| formula | space group | functional | remark | bulk over shear modulus | longitudinal sound speed [km/s] | transverse sound speed [km/s] | mean sound speed [km/s] | Debye temperature [K] | minimum lattice thermal conductivity [W/(m K)] | measured |
|---|---|---|---|---|---|---|---|---|---|---|
| Rh4 Si1 Zn3 | I4/mmm, #139 | r2SCAN | metallic, and in good metals electrons carry most of the heat | 2.23 | 5.79 | 3.07 | 3.43 | 434 | 1.2 | - |
| quasi-skutterudite Ca$_{3}$Rh$_{4}$Sn$_{13}$ | - | r2SCAN | metallic, and in good metals electrons carry most of the heat | 2.72 | 4.00 | 1.99 | 2.23 | 233 | 0.55 | Debye temperature = 213 K (polycrystal, calorimetric, T³ term of low-temperature specific heat) |